Zn4S3Te (space group Cm), (001)-plane biaxial strain: -2%; GGA-PBEsol (remark: doubtful); hole effective mass mh* harmonically averaged over directions: 0.323 m_e
Be2Zn3S3Se2 (space group R3m); r²SCAN (remark: doubtful: it includes the strain energy of another functional's geometry); formation energy per atom: -0.94 eV per atom
Ti2WMoSi4 (space group Pm); SCAN (remark: doubtful: it includes the strain energy of another functional's geometry); formation energy per atom: -0.41 eV per atom
RbAgAu6S4 (space group Cm), -2% [010] uniaxial strain; GGA-PBE (remark: doubtful); hole effective mass mh* harmonically averaged over directions: 0.646 m_e
FeIrNi2 (space group Pmm2), under 6 GPa; GGA-PBE (remark: doubtful); D(E) averaged from about 0.2 eV below to about 0.2 eV above EF: 1.102 states/eV per atom
SrPbZr2O6 (space group Pmm2), +1.5% uniaxial strain along [010]; HSE06@PBE; calculated VBM–CBM gap: 4.78 eV
monoclinic InSe; PBE+D3(BJ); volume per atom: 25.7 Å³/atom
ReO3-type AlF3; WC; electron effective mass m*: 0.61 m_e
TaWN2 (space group Pmm2), +1% biaxial strain in the (010) plane; GGA-PBEsol; volume per atom: 10.5 Å³/atom
TiSi2O6 (space group C222), C222 ordered phase, 67% dissimilar pairs; PBE+U; calculated VBM–CBM gap: 4.25 eV
AlP (space group F-43m), on the lattice of AlAs; optB86b-vdW; bulk modulus B0: 49 GPa [experiment: unstrained AlP (F-43m): bulk modulus 95 GPa]
WC-type TaC; DFT-LDA; volume per atom: 11.1 Å³/atom [experiment: TaC (Fm-3m): volume 11.04 Å³/atom (diffraction)]
B4NPAs2 (space group Pmm2); GFN1-xTB (tight binding) (remark: without LO-TO splitting); highest-frequency Γ mode without LO–TO splitting: 1108 cm^-1
MgCdGe2P4 (space group I-4), +2.4% biaxial strain in the (001) plane; PET-OMat-S (machine-learned potential); total energy per atom referenced to zero strain: 6.755 meV per atom; average in-plane normal stress (+ tensile, − compressive): 1.870 GPa
BaPbN2C2S2Cl2 (space group Pm), -0.8% uniaxial strain along [010]; GGA-PBEsol; longest S–X distance (X = first-shell neighbor): 1.627 Å; average strain perpendicular to the loading direction: 0.333 %
SiC3O8 (space group C2); r²SCAN (remark: doubtful: it includes the strain energy of another functional's geometry); formation energy per atom: -1.41 eV per atom
InGaAlSb3 (space group Imm2), +1% [001] uniaxial strain; GGA-PBEsol; longest Ga–X distance (X = first-shell neighbor): 2.676 Å; average strain perpendicular to the loading direction: -0.330 %
Sr2AgO4 (space group I4/mmm), +1.5% [100] uniaxial strain; revTPSS (remark: doubtful); D(E) averaged from about 0.2 eV below to about 0.2 eV above EF: 0.127 states/eV per atom
CdMnO2 (space group Pmmm); GGA-PBEsol; D(E) averaged from about 0.4 eV below to about 0.4 eV above EF: 0.065 states/eV per atom; largest local spin magnetic moment μ_spin: 4.391 μ_B
ZrHfO4 (space group P-4m2), -1% biaxial strain in the (001) plane; GGA-PBE (remark: without LO-TO splitting); highest-frequency Γ mode without LO–TO splitting: 657 cm^-1
Au2In3Sn (space group R3m); rSCAN (remark: doubtful: it includes the strain energy of another functional's geometry); formation energy per atom: -0.23 eV per atom
Co6ZnGeC2 (space group P4/mmm), +1.6% biaxial strain in (001), no Poisson relaxation; PET-OMAD-S (machine-learned potential); total energy per atom referenced to zero strain: 8.692 meV per atom; average in-plane normal stress (+ tensile, − compressive): 8.356 GPa
Fe3Pt6Ni2Ag (space group C2/m), -2.4% biaxial strain in the (010) plane; GGA-PBE; volume per atom: 14.0 Å³/atom
WTaTe4, sheet, -0.75% biaxial strain in its plane; GGA-PBE; D(E) averaged from about 0.2 eV below to about 0.2 eV above EF: 0.270 states/eV per atom; mean normal membrane stress (tension positive): -0.897 N/m